| crystal | space group | system | experimental value | theory | remark | result |
|---|---|---|---|---|---|---|
| zinc-blende GaP | F-43m | -3% biaxial strain in the (001) plane | unstrained GaP (F-43m): highest zone-centre phonon 364.8 cm⁻¹ (far-infrared ellipsometry) | PBE | without LO-TO splitting | highest Γ-point phonon frequency 360 1/cm |
| ordered Cd0.5Zn0.5S | P3m1, #156 | +4.5% (11-20) biaxial strain, out-of-plane dimension fixed | - | Stillinger-Weber (force field) | - | strain energy 43.55 meV per atom; average in-plane stress (tensile positive) 6.389 GPa |
| AlYO3 | P3m1, #156 | - | AlYO3 (perovskite structure, Pnma): longitudinal speed of sound 8.12 km/s (polycrystal), transverse speed of sound 4.57 km/s (polycrystal) | PBE | - | elastic stiffness coefficient c13 40.14 GPa; elastic stiffness coefficient c33 49.05 GPa; elastic stiffness coefficient c44 36.11 GPa; Voigt-Reuss-Hill Poisson ratio ν_VRH 0.262; vL (polycrystal) 5.521 km/s; aggregate shear-wave velocity VS 3.134 km/s |
| TaMoC2 | P4/mmm, #123 | lattice parameters set to TaNbC2 values | - | PBEsol | - | bulk modulus K 298 GPa |
| CoNiCu | P3m1, #156 | under biaxial strain of -1.5% in the (10-10) plane | - | LDA | - | N(E) within ~0.2 eV of EF 1.033 states/eV per atom; average electron speed at the Fermi level 2.983 10⁵ m/s; spin polarization ratio near the Fermi energy -62.52 %; maximum spin magnetic moment on a single atom 1.409 Bohr magnetons; strain energy 6.339 meV per atom; average in-plane stress (tensile positive) -6.455 GPa |
| Zr2VN3 | P-6m2 | - | - | PBEsol | - | N(E) within ~0.2 eV of EF 0.625 states/eV per atom |
| HfZr2WF12 | R-3m, #166 | - | - | r²SCAN+SOC | - | N(E) within ~0.4 eV of EF 0.491 states/eV per atom |
| GeSi5N8 | Pm | -1.6% biaxial strain in the (001) plane | - | HSE06@PBE | - | calculated lowest direct band-gap energy E_dir 5.868 eV |
| Li2TaNbO6 | R3, #146 | 40% unlike-species pairs, R3 ordering | - | PBE | - | calculated band gap 2.40 eV |
| Al3AsSb2 | P3m1 | - | - | PET-OMAD-S (machine-learned potential) | - | cell volume per atom 27.0 Å³ per atom |
| CaZrC4 | P-1, #2 | under biaxial strain of +1.2% in the (001) plane | - | PBEsol | - | largest Zr–ligand distance in the first coordination shell 2.555 Å; perpendicular strain ε⊥ along the (001) normal -1.371 % |
| KTiS2 | R-3m | +3% biaxial strain in the (11-20) plane | - | MACE-MPA-0 (machine-learned potential) | - | strain energy 12.42 meV per atom; average in-plane stress (tensile positive) 3.003 GPa |
| C3Si5 | Pm, #6 | - | - | SevenNet-l3i5 (machine-learned potential) | - | cell volume per atom 13.1 Å³ per atom |
| ordered Ga0.75Al0.25N | Cm, #8 | +1.5% axial strain in the [001] direction | - | SevenNet-0 (machine-learned potential) | - | cell volume per atom 11.5 Å³ per atom |
| CsCl-type CuZr | - | - | - | r2SCAN | doubtful: the average over energy may be far from the value at the Fermi level itself, and can even change the other way | N(E) within ~0.2 eV of EF 1.363 states/eV per atom |
| HfWTe8 | P422, #89 | under biaxial strain of -1.5% in the (001) plane | - | PBE | - | a-axis lattice constant 6.507 Å; cell parameter along the c axis 7.036 Å; ρ_calc 7.711 g/cm^3; ⟨dNN⟩ 2.863 Å; shortest W–neighbor distance in the first coordination shell 2.853 Å; largest W–ligand distance in the first coordination shell 2.853 Å |
| Mg2GeSiN4 | Pc, #7 | P = 5 GPa | - | r2SCAN | - | lowest ω_opt(Γ) (< 0 if imaginary) 176.1 1/cm; relative permittivity εr (electronic contribution, averaged over directions) 4.298; mean long-wavelength refractive index 2.073 |
| HfO2 | Pca21 | -0.75% biaxial strain in the (001) plane | unstrained HfO2 (amorphous): band gap 5.7 eV (electron energy loss spectroscopy) | PBE | - | calculated band gap 4.35 eV |
| ordered Sn0.2Si0.8C | Cm, #8 | +1% axial strain in the [010] direction | - | r2SCAN | - | strain energy 1.590 meV per atom; uniaxial normal stress (compression negative) 4.271 GPa |
| InScN2 | P3m1 | +2% uniaxial strain along [1-100] | - | PBE | doubtful | directional harmonic mean hole mass ⟨1/mh*⟩⁻¹ 0.613 mₑ |
| TaOS | Cmmm | at 8 GPa | - | PET-OMat-S (machine-learned potential) | - | cell volume per atom 14.9 Å³ per atom |
| Ga2NP | P3m1, #156 | - | - | MACE-MPA-0 (machine-learned potential) | - | elastic stiffness coefficient c44 41.19 GPa |
| LaLuSc2O6 | P-3m1, #164 | +1% (0001) biaxial strain, out-of-plane dimension fixed | - | LAK | - | effective mass of electrons 0.96 mₑ |
| SnSi3 | Fmm2 | - | - | PET-OMat-S (machine-learned potential) | - | cell volume per atom 25.1 Å³ per atom |
| ordered In0.75Ga0.25P | P-43m, #215 | - | - | PBEsol | - | cell volume per atom 24.0 Å³ per atom |
| Al3BP4 | Cm, #8 | - | - | PBE | - | cell volume per atom 18.4 Å³ per atom |
| CuGe3SSe3 | R3m, #160 | - | - | PBEsol | doubtful: it includes the strain energy of another functional's geometry | formation energy from the elements -0.22 eV atom⁻¹ |
| Cs3AgO | P63/mmc, #194 | - | - | LDA | - | VRH shear modulus G 5.29 GPa; VRH-averaged elastic modulus E 14.03 GPa; elastic stiffness coefficient c11 25.49 GPa; elastic stiffness coefficient c12 8.87 GPa; elastic stiffness coefficient c13 4.31 GPa |
| ordered W0.6Mo0.4 | Fmmm, #69 | under biaxial strain of +2% in the (001) plane | - | PBEsol | - | N(E) within ~0.2 eV of EF 0.523 states/eV per atom; strain energy 19.27 meV per atom; average in-plane stress (tensile positive) 9.632 GPa |
| WMo2SnSe8 | P-6m2 | on the lattice of WMo2VSe8 | - | PBEsol | - | calculated band gap 0.00 eV |
| Li2PdO2 | Immm, #71 | +3% (100) biaxial strain, out-of-plane dimension fixed | - | r²SCAN+D3(BJ) | - | relative permittivity εr (electronic contribution, averaged over directions) 4.774 |
| InBi | P63/mmc | - | - | LDA | - | N(E) within ~0.2 eV of EF 0.650 states/eV per atom |